With DFT (r2SCAN), we obtain for Lu2Rh3Ge(01-15) surface (space group R-3m) a specific surface energy of 1.8 J/m².

Calculations on the copper interstitial in titanium arsenide (space group P63/mmc) with DFT (r2SCAN) yield a binding energy of a single interstitial Cu atom of -0.85 eV, a volume occupied by a single inserted Cu atom of 9.8 Å³ and a net cell magnetic moment change ΔM for one added Cu atom of 0.00 Bohr magnetons.

With r2SCAN+rVV10, we obtain for A15 Zr3Hg a density ρ of 9.15 g/cm³, an E_hull (compound itself excluded from the hull) of -76 meV atom⁻¹, a cohesive energy E_c of 4.91 eV per atom and an electronic density of states at the Fermi level N(E_F) of 0.71 per eV per atom.

With DFT (r2SCAN), we obtain for Sr3Pd4P4 (space group Immm) a shear elastic modulus of 41 GPa and a Young's modulus of 108 GPa.

Calculations on Pb2CdBr6(0001) surface (space group P-3) with r2SCAN+rVV10 yield an ionisation energy of 7.0 eV.

Calculations on CuPdS2 (space group Pmna) with DFT (r2SCAN) yield a shear elastic modulus of 15 GPa and a Young's modulus of 43 GPa.

Calculations on PbSe2 (space group P63mc) with vdW-DF-cx yield a magnetic moment of 0.0 μB per atom.

Calculations on FeNi4Zn3(110) surface (space group P4/mmm) with DFT (r2SCAN) yield a work function φ of 4.6 eV.

With DFT (r2SCAN), we obtain for Na2UTiO6 (space group P21/c) a magnetic moment of 0.0 μB per atom.

Calculations on zirconium disulfide (space group P-3m1) (temperature: 300, carriers: electrons, doping: 19) with strained cells' stresses (r2SCAN+rVV10) yield a longitudinal modulus C_L as entered in AMSET of 72 GPa.

Calculations on LiRuSn4 (space group I4/mcm) with r2SCAN+rVV10 yield an elongation of the crystal's equilibrium form of 1, an equilibrium morphology flatness of 1.27, a fraction of the Wulff shape covered by the predominant {hkl} family of 19 %, a weighted surface energy of the Wulff shape of 1.05 J/m², a formation energy of a 5 nm nanoparticle of -0.094 eV per atom and a sphericity of the Wulff shape of 0.97.

Calculations on CaBe2Ge2-type LaIr2Si2 with DFT (r2SCAN) yield an elongation of the crystal's equilibrium form of 1, an equilibrium morphology flatness of 1.023, a fraction of the Wulff shape covered by the predominant {hkl} family of 43 %, a weighted surface energy of the Wulff shape of 1.56 J/m², a formation energy of a 5 nm nanoparticle of -0.888 eV per atom and a sphericity of the Wulff shape of 0.96.

Calculations on Zr8O2N (space group P-3m1) with DFT (r2SCAN) yield a shear elastic modulus of 39 GPa and a Young's modulus of 107 GPa.

Experiment gives CuCoO2 (R-3m) a volume of 10.05 Å³/atom (diffraction). Calculations on CuCoO2 (space group P63/mmc) with r2SCAN+U+rVV10 yield an atomic volume of 10 A^3/atom.

With DFT (r2SCAN), we obtain for the (001) surface of SnIrSe (space group P21/c) a specific surface energy of 1.1 J/m².

With HSEsol, we obtain for NaSr3Be3(BO3)3F4 (space group R3m) a magnetic moment of 0.0 μB per atom.

Calculations on CrCoPt2 (space group P4/mmm) with DFT (r2SCAN) yield a highest magnetic moment on any atom of 3.17 Bohr magnetons, a net magnetization of 0.25 T, a magnitude of the spin polarisation of the Fermi-level density of states of 78 % and an energy gain of the FM state over the most stable alternative spin configuration of -141 meV per magnetic atom.

Calculations on LiBiS2 (space group R-3m) with r2SCAN+rVV10 yield a density ρ of 5.49 g/cm³, an E_hull (compound itself excluded from the hull) of -10 meV atom⁻¹ and a cohesive energy E_c of 3.44 eV per atom.

Calculations on a dilute Ti solute in Mo2C (space group P-31m) with DFT (r2SCAN) yield a dilute heat of solution of Ti of -1.60 eV, an E_sol(Ti) at the solubility limit of 0.32 eV and a change in supercell volume due to one Ti atom of 0.0 Å³.

With DFT (r2SCAN), we obtain for Mg3Al9O15N (space group Pm) a K_0 of 207 GPa.

Calculations on ZnMn23F48 (space group P1) with r2SCAN+U yield an E_form of -2.9 eV per atom.

With DFT (r2SCAN), we obtain for Ca2Pd6Sb (space group Fm-3m) a density ρ of 7.90 g/cm³, an E_hull (compound itself excluded from the hull) of 42 meV atom⁻¹, a cohesive energy E_c of 4.11 eV per atom and an electronic density of states at the Fermi level N(E_F) of 0.50 per eV per atom.

Calculations on the bromine interstitial in HfTaN2 (space group Pbcm) with DFT (r2SCAN) (remark: with the framework broken) yield a binding energy of a single interstitial Br atom of -10.32 eV.

With hybrid DFT (HSE06), we obtain for delafossite silver aluminate (space group R-3m) an electron complexity factor (HSE06) of 1.3, a minimum eigenvalue of the electron effective mass tensor at the HSE06 level of 0.27 m₀, a HSE06 conduction-band effective mass in the heavy-mass direction of 1.05 m₀, an assured electron complexity factor (HSE06) of 1.3, an assured DOS mass m_d* for electrons from HSE06 of 0.65 m₀ and a smallest vertical energy difference, up to 5 eV, between the electron band and the next band near the conduction band edge in HSE06 of 4.74 eV.